According to PET-OMat-S (machine-learned potential), tetragonal intermetallic CuNiAl$_4$Ru$_4$ in P4/m has a C$_{44}$ of 125.1 GPa, a max. Γ phonon freq. (computed cell) of 365.7 1/cm, a ΔE$_{mix}$ vs. P4/m CuAl$_2$Ru$_2$ and P4/m NiAl$_2$Ru$_2$ of -1.135 meV atom⁻¹, a Poisson's ratio from the Hill-averaged bulk and shear moduli of 0.290, a polycrystalline longitudinal sound velocity of 6.170 km s⁻¹ and an aggregate shear-wave velocity V$_S$ of 3.353 km s⁻¹.
At the DFT (PBEsol) level, a (100)-oriented surface of orthorhombic In$_2$AlN$_2$As in Imm2 (9.2 Å film) shows an ionization potential (IP) of 5.16 eV.
At the DFT (r2SCAN) level, the (11-20) surface of TiZnGa in P63/mmc (4.2 Å film) shows a work function of 4.61 eV.
At the DSH level, a Ru atom occupying a Lu lattice site in monoclinic LuVO$_4$ (lutetium vanadate) in C2/c (1 in 4) shows a theoretical largest gap near E$_F$ of 3.716 eV, a theoretical ε(lowest unoccupied) − ε(highest occupied) of 3.716 eV, a net μ$_{spin}$ per cell of 1 μB and a largest local magnetic moment (spin contribution) of 0.726 μB. As measured, undoped LuVO4 (I41/amd) has a band gap of 3.87 eV (luminescence excitation spectra).
At the r2SCAN+rVV10 level, a Pb atom occupying an Al lattice site (site 9 of 9) in tetragonal intermetallic PtAgCuAl$_9$ in P4mm (1 in 36) shows a density of states within about 0.4 eV of the Fermi energy of 0.290 states/eV per atom.
At the mBEEF level, a neutral missing B atom (8-fold site) in hexagonal scandium rhodium boride ScRh$_3$B$_4$ in P6$_3$/m (32-atom cell, from the pure elements) (remark: doubtful: it includes the strain energy of another functional's geometry) shows an E$_f$ of 2.34 eV.
According to DFT (PBEsol), a film, in (10$\bar{1}$1) orientation, of intermetallic BaGa$_3$ (about 7 Å thick, with Ge for the outermost Ga) has a work function of 3.53 eV.
At the hybrid DFT (HSE06) level, a (010)-oriented surface of monoclinic RbHS (rubidium bisulfide) in P2$_1$/m (15.1 Å film) shows a film thickness measured between the outermost atomic centers of 14.05 Å and a shortest interatomic distance d$_{min}$ of 1.344 Å.